We ran PBEsol on MgWO4 (space group I41/a) (remark: doubtful: the cell is unstable against strain in DFT) and found that its elastic stiffness constant C11 is 144.0 GPa, its elastic stiffness constant C12 is 96.01 GPa, its elastic stiffness constant C13 is 79.92 GPa, its elastic stiffness constant C33 is 137.9 GPa and its elastic stiffness constant C44 is 4.45 GPa.
When tetragonal PtPd3Fe4 (space group I4/mmm, tetragonal) (FM ordering) is calculated with rMS-RPBEl, the net magnetic moment μ is 1.68 μB per atom.
When monoclinic In4AlN2As3 (space group Cm, monoclinic) is calculated with LDA, the electronic density of states near the Fermi level (within about 0.2 eV) is 0.098 states/eV per atom.
When rhombohedral CoNi3GeSi3 (space group R3, rhombohedral) is calculated with HSE06, the E_form is -0.33 eV per atom.
We ran r²SCAN on tetragonal AgCuMgSiSe4 (space group I-4, tetragonal) and found that its average volume per atom is 23.4 Å³/atom.
We ran PBEsol on Ag2MnGaSe4 (space group Fmm2) and found that its net magnetic moment μ is 0.50 μB per atom.
When Zr6AgZn (space group Pm-3) is calculated with PET-OMat-S (machine-learned potential), the polycrystalline longitudinal sound velocity is 4.742 km/s, the isotropic aggregate VS is 2.614 km/s and the Debye temperature from elastic constants is 313.7 K.
When tetragonal Au4In3Sb (space group I4/mmm, tetragonal) is calculated with PBEsol, the average volume per atom is 22.4 Å³/atom.
When orthorhombic NiMnSb2O8 (space group Cmmm, orthorhombic) is calculated with PBEsol, the net magnetic moment μ is 0.41 μB per atom.
We ran HSE06 on triclinic PbBiAsSe5 (space group P-1, triclinic) and found that its computed direct band gap is 1.583 eV, its modulus of rigidity (Hill average) is 11.87 GPa, its E_Hill is 27.80 GPa, its Poisson's ratio (Hill) is 0.172, its polycrystalline longitudinal sound velocity is 2.213 km/s and its isotropic aggregate VS is 1.393 km/s.
When ZrSnMoO6 (space group Cm) is calculated with PET-OMat-S (machine-learned potential) (remark: doubtful: it relaxed to a cell whose proportions differ from the given one's by over 8%), the lowest zone-center optical phonon frequency (negative if imaginary) is 103.1 1/cm.
We ran vdW-DF-cx on rhombohedral CdCN2 (cadmium carbodiimide) (space group R-3m, rhombohedral) (-2.4% (0001) biaxial strain) and found that its ΔE vs. the undeformed cell is 6.466 meV atom⁻¹ and its average in-plane normal stress (+ tensile, − compressive) is -3.327 GPa.
We ran TASK on trigonal Zn3PrBi2 (space group P-3m1, trigonal) and found that its net magnetic moment μ is 0.43 μB per atom.
When Ca2Ir3As4 (space group P4mm) (+1.5% uniaxial strain along [001]) is calculated with r²SCAN (remark: doubtful), the electronic density of states near the Fermi level (within about 0.2 eV) is 0.371 states/eV per atom.
When monoclinic C3H9ClSi (space group P21/m, monoclinic) is calculated with rVV10, the conduction-band effective mass is 0.53 m₀.
Experimentally, TeO3 (VF3-type rhombohedral (phase I, beta-TeO3), R-3c) at ambient pressure has a band gap of 3.25 eV (powder). When tetragonal TeO3 (tellurium(VI) oxide) (space group P-421c, tetragonal) (at 2 gigapascals) is calculated with HSEsol, the computed band gap is 1.78 eV.
We ran PET-OMat-S (machine-learned potential) on cubic MgY2Ag (space group Fm-3m, cubic) and found that its modulus of rigidity (Hill average) is 22.28 GPa, its E_Hill is 58.24 GPa, its energy relative to the P4/mmm phase is 36.41 meV atom⁻¹, its Poisson's ratio (Hill) is 0.307, its polycrystalline longitudinal sound velocity is 3.994 km/s and its isotropic aggregate VS is 2.108 km/s.
When tetragonal ReCoIn (space group I4mm, tetragonal) is calculated with MACE-MPA-0 (machine-learned potential), the E_form is 0.25 eV per atom.
We ran PBEsol on monoclinic AgCu3Se2 (space group C2/m, monoclinic) and found that its average volume per atom is 16.7 Å³/atom.
We ran HSE06+D3 on triclinic C16H4F6P2O2 (space group P-1, triclinic) and found that its average volume per atom is 12.2 Å³/atom.
We ran r²SCAN on tetragonal CrPt2Ag (space group P4/mmm, tetragonal) and found that its bulk modulus B0 is 177 GPa.
We ran r²SCAN on RuFeCoGa (space group F-43m) and found that its average volume per atom is 12.5 Å³/atom.
When Zr2Ta3Cr (space group R-3m) (+1.2% uniaxial strain along [1-100]) is calculated with HSE06, the computed band gap is 0.00 eV.
We ran HSE06 on monoclinic Mg4Ag2Au4InGa (space group P2/m, monoclinic) and found that its electronic density of states near the Fermi level (within about 0.4 eV) is 0.216 states/eV per atom.
We ran MGGAC on hexagonal PtCu6In (space group P-6m2, hexagonal) and found that its electronic density of states near the Fermi level (within about 0.2 eV) is 0.328 states/eV per atom.
We ran HSE06 on Mn2Rh3Ge (space group P63/mmc) (on the lattice of Mn2Co3Ge) and found that its net magnetic moment μ is 1.44 μB per atom.
When monoclinic InGa5Al2As8 (space group C2, monoclinic) (at 4.5 gigapascals) is calculated with HSE06, the conduction-band effective mass is 0.13 m₀.
We ran HSE06 on Sc2ZrNiCu2Ga3 (space group Amm2) and found that its computed band gap is 0.00 eV.
When B2 cobalt monoaluminide (space group Pm-3m, cubic) is calculated with M06-SX, the electronic density of states near the Fermi level (within about 0.2 eV) is 0.134 states/eV per atom.
We ran LDA on rhombohedral Sn6BiAs (space group R3m, rhombohedral) and found that its electronic density of states near the Fermi level (within about 0.2 eV) is 0.442 states/eV per atom.
When trigonal Mg3Pd4Pb2 (space group P-3m1, trigonal) is calculated with HSEsol, the computed band gap is 0.00 eV.
We ran MGGAC on LaGa2 (space group P6/mmm) and found that its electronic density of states near the Fermi level (within about 0.2 eV) is 0.448 states/eV per atom and its average band velocity magnitude at EF is 5.237 10⁵ m/s.